DFT results

* FeAs$_2$O$_6$ (P$\bar{3}$1m, no. 162): r2SCAN+U heat of formation -1.50 eV per atom
* Li2Pd (P6/mmm): r²SCAN heat of formation -0.34 eV per atom
* LaMn6Ge6 (P6/mmm): r²SCAN heat of formation -0.20 eV per atom
* NiAlW$_2$O$_8$ (P2, no. 3): r2SCAN+U heat of formation -2.27 eV per atom
* In$_2$BiAs (I$\bar{4}$2d, no. 122): r2SCAN+rVV10 heat of formation -0.18 eV per atom
* Ca2AuN (Cmcm): r²SCAN heat of formation -0.92 eV per atom
* rock-salt LaSb (Fm-3m), no spin: r²SCAN heat of formation -1.53 eV per atom; vs measured: LaSb (Fm-3m): formation enthalpy -1.353 eV/atom (300 K, direct-reaction isoperibol calorimetry)
* Zn$_2$SnSiP$_4$ (I$\bar{4}$, no. 82): HSE heat of formation -0.32 eV per atom
* NaPr$_2$RuO$_6$ (P2$_1$/c, no. 14): r2SCAN+rVV10 heat of formation -2.65 eV per atom
* lithium gallium oxide (LiGaO$_2$) (Pna2$_1$, no. 33): r²SCAN heat of formation -2.21 eV per atom
* HfCo$_2$Si$_2$ (I4/mmm, no. 139): r²SCAN heat of formation -0.69 eV per atom
* TmCoCl (P-3m1): r2SCAN+rVV10 heat of formation -1.34 eV per atom